* kesterite Cu2ZnSnSe4 (I-4), +1% biaxial strain in the (100) plane, other dimensions held: B3LYP theoretical lowest direct band-gap energy E_dir 1.001 eV [measured: unstrained Cu2ZnSnSe4 (tetragonal, I-4): band gap = 1.0 eV]
* MgCdSe2 (Pmc21): HSE06 theoretical lowest direct band-gap energy E_dir 2.550 eV
* Cd3HgSe4 (R3m), on the lattice of Cd3HgS4: DD-r2SCANH theoretical lowest direct band-gap energy E_dir 1.340 eV
* Ba2AgSb (barium silver antimonide) (Fm-3m), on the lattice of Ca2AgSb: rMGGAC (remark: doubtful: the gap is so narrow that the bands may be crossed or inverted) theoretical lowest direct band-gap energy E_dir 0.361 eV
* loellingite FeAs2, at 4 GPa: HSE06 (remark: doubtful: the k-points may have missed a band edge, or a crossing of bands) theoretical lowest direct band-gap energy E_dir 1.785 eV
* PbMoSe4 (I41/a): HSE06 theoretical lowest direct band-gap energy E_dir 0.891 eV
* ordered AuBr0.5I0.5 (P-421m): GW (G0W0 from HSE06) theoretical lowest direct band-gap energy E_dir 2.819 eV
* ZrTeS4 (P2/m): optB88-vdW theoretical lowest direct band-gap energy E_dir 1.111 eV
* Fr6H2BrCl3 (Cm), +3% biaxial strain in the (100) plane, other dimensions held: HISS theoretical lowest direct band-gap energy E_dir 3.897 eV, total energy per atom referenced to zero strain 5.353 meV atom⁻¹, avg. in-plane stress (+ = tension) 0.633 GPa
* Ba6S5Te (C2/m), +2.25% shear strain between [001] and [010]: LDA theoretical lowest direct band-gap energy E_dir 1.889 eV
* BaCdBiF (barium cadmium bismuth fluoride) (P4/nmm), on the lattice of BaMgBiF: HSE06 theoretical lowest direct band-gap energy E_dir 0.832 eV
* Ag3PS4 (Pmn21), +1% biaxial strain in the (100) plane: HSE06 theoretical lowest direct band-gap energy E_dir 2.214 eV [measured: unstrained Ag3PS4 (Pmn21): optical gap = 2.43 eV (at room temperature, by diffuse reflectance)]
* Ba3In2As4 (C2/m): HSE06 theoretical lowest direct band-gap energy E_dir 0.683 eV
* H4SnNI3 (R3), on the lattice of H4SnNBr3: HSE06 theoretical lowest direct band-gap energy E_dir 1.476 eV
* Mg2Cd4TeSSe4 (C2/m), -2.25% biaxial strain in the (001) plane: HSE06 theoretical lowest direct band-gap energy E_dir 0.492 eV, total energy per atom referenced to zero strain 8.933 meV atom⁻¹, avg. in-plane stress (+ = tension) -2.893 GPa
* Na2RhO2F (P-3m1): SOGGA11 theoretical lowest direct band-gap energy E_dir 1.738 eV
* YCuSnSe2S (Cc), +2.4% biaxial strain in the (100) plane: GW (G0W0 from r2SCAN) theoretical lowest direct band-gap energy E_dir 1.917 eV
* Ga2O3 (gallium oxide) (Pbcn), -1% biaxial strain in the (100) plane: PBEsol theoretical lowest direct band-gap energy E_dir 2.716 eV [measured: unstrained Ga2O3 (β, C2/m): smallest direct gap = 4.9 eV (ARPES)]
* ordered K0.5Na0.5ZnAs (P-3m1), on the lattice of KNaZn2P2: HSE06 theoretical lowest direct band-gap energy E_dir 1.511 eV
* AgTlGeF6 (P312), -1.5% biaxial strain in the (0001) plane: DD-r2SCANH theoretical lowest direct band-gap energy E_dir 7.940 eV
* Pb4CdSnSe6 (lead cadmium tin selenide) (P-3m1): HSE06 theoretical lowest direct band-gap energy E_dir 0.628 eV
* AlBP2 (R3m), -1% uniaxial strain along [0001]: PBEsol theoretical lowest direct band-gap energy E_dir 1.444 eV
* ordered In0.25Ga0.75As (P3m1): HSE06 theoretical lowest direct band-gap energy E_dir 0.787 eV [measured: In0.25Ga0.75As (alloy, F-43m): band gap = 1.18 eV (film, strained on GaAs, optical measurement)]
* orthorhombic MgSiN2, +2.4% uniaxial strain along [100]: M05 theoretical lowest direct band-gap energy E_dir 7.219 eV [measured: MgSiN2 (Pna21): smallest direct gap = 6.35 eV (film, optical transmittance)]